DFT results

Formula & Space group & System & Theory & Remark & Highest-frequency Γ mode without LO–TO splitting [cm^-1] & lab value \\
\hline
LiInPCl & R3m & - & PBE+D3(BJ) & without LO-TO splitting & 323 & - \\
Ge2SSe & P4/mmm & - & DFT-LDA & without LO-TO splitting & 134 & - \\
InGaO3 & R3c & ε_[0001] = +3%, uniaxial & DFT (PBEsol) & without LO-TO splitting & 618 & - \\
Ni2InSb & Pmma & - & DFT (PBE) & without LO-TO splitting & 246 & - \\
MnCdSeTe & P3m1 & - & PET-OMat-S (machine-learned potential) & without LO-TO splitting & 160 & - \\
PtCuAl & F-43m & - & PET-OMat-S (machine-learned potential) & without LO-TO splitting & 254 & - \\
1T-nickel ditelluride & P-3m1 & under biaxial strain of -1.5% in the (10-10) plane & DFT-LDA & without LO-TO splitting & 231 & - \\
Cd2Zn2S3Se & Pm & - & DFT (PBE) & without LO-TO splitting & 298 & - \\
WTi3Te8 & P-6m2 & - & rVV10 & without LO-TO splitting & 264 & - \\
CoAg3 & Pmmm & - & MACE-MPA-0 (machine-learned potential) & without LO-TO splitting & 171 & - \\
SnGeSi2O8 & Pm & - & rigid-ion Morse (force field) & without LO-TO splitting & 969 & - \\
fluorite-type scandium(II) hydride & - & - & PET-OMAD-S (machine-learned potential) & without LO-TO splitting & 1191 & - \\
Ni6PSn2 & P-62m & - & DFT (PBE) & without LO-TO splitting & 397 & - \\
Cu2GaAlO4 & P-3m1 & +1.2% biaxial strain in the (10-10) plane & DFT (PBEsol) & without LO-TO splitting & 753 & - \\
Ga3AsSb2 & I-4m2 & on the lattice of In3AsSb2 & PBEsol+D3(BJ) & without LO-TO splitting & 198 & - \\
2H-carborundum & - & ε_[11-20] = -0.75%, uniaxial & DFT (PBEsol) & without LO-TO splitting & 828 & unstrained SiC (3-layer polytype, F-43m): highest zone-centre phonon 795 cm⁻¹ (Raman) \\